crystal; symmetry; case; functional; remark; E_form [eV/atom]; lab value
PbAl2HfO6; R32; -; r2SCAN+rVV10; -; -2.8; -
Cs2CuSbF6; P4/mmm; -; SevenNet-0 (machine-learned potential); -; -2.2; -
4H-ZnS; -; -; DFT (PBEsol); -; -0.8; ZnS (F-43m): formation enthalpy -206.1 kJ/mol
LaScO₃; P2₁/m, #11; -; DFT (PBEsol); -; -3.6; -
TiTa3Co8; P3m1; -; DFT (PBEsol); -; -0.3; -
Zn₃P₂; Pn-3m, #224; -; SCAN; doubtful: it includes the strain energy of another functional's geometry; 0.0; Zn3P2 (P42/nmc): formation enthalpy -159.1 kJ/mol, or -0.32969 eV/atom (298 K)
Cs₃AlF₆; Fm-3m, #225; -; DFT (PBE); -; -3.1; -
Cd₄Zn₂S₃Se₃; P3m1, #156; -; DFT-LDA; -; -0.6; -
rock salt InN; Fm-3m, #225; started as rocksalt; PET-OMAD-S (machine-learned potential); -; 0.1; InN (P63mc): formation enthalpy -4.1 kcal/mol (298.15 K)
Sn₃V₂S₂Se₈; P3m1, #156; -; DFT-LDA; doubtful: it includes the strain energy of another functional's geometry; -0.4; -
MgAuP; P-62m, #189; -; DFT (r2SCAN); doubtful: it includes the strain energy of another functional's geometry; -0.3; -
H₁₂CrAs₄Cl₂I; C2/m, #12; -; LAK; doubtful: it includes the strain energy of another functional's geometry; -0.2; -
Sb₂AlP₂As; I-4m2, #119; -; DFT (PBEsol); -; 0.1; -
CsCl-type TiAl; -; -; SCAN; doubtful: it includes the strain energy of another functional's geometry; -0.3; TiAl (P4/mmm): formation enthalpy -75 kJ/mol
Ga₂Al₄PAs₅; P3m1, #156; -; DFT (PBEsol); -; -0.4; -
Ga₂NAs; R3m, #160; -; DFT (PBE); -; -0.2; -
tetragonal perovskite BaTiO₃; -; -; DFT-LDA; -; -3.5; formation enthalpy -1659.8 kJ/mol (298 K)
ReTiMo₂Te₈; Pmm2, #25; -; DFT (PBE); doubtful: it includes the strain energy of another functional's geometry; -0.2; -
HfMoO5; I4mm; -; DFT (r2SCAN); doubtful: it includes the strain energy of another functional's geometry; -2.7; -
TiNbCSi; R3m, #160; -; DFT (PBE); doubtful: it includes the strain energy of another functional's geometry; -0.6; -
Y₄TiMn₃O₁₄; R-3m, #166; -; PBE+U; -; -3.1; -
CsRbSnI6; F-43m; -; PET-OMat-S (machine-learned potential); -; -1.0; -
W₃NbSe₃Te₅; Pm, #6; -; DFT-LDA; doubtful: it includes the strain energy of another functional's geometry; -0.3; -
In₂GaP₃; Cm, #8; Cm order; DFT (r2SCAN); doubtful: it includes the strain energy of another functional's geometry; -0.4; -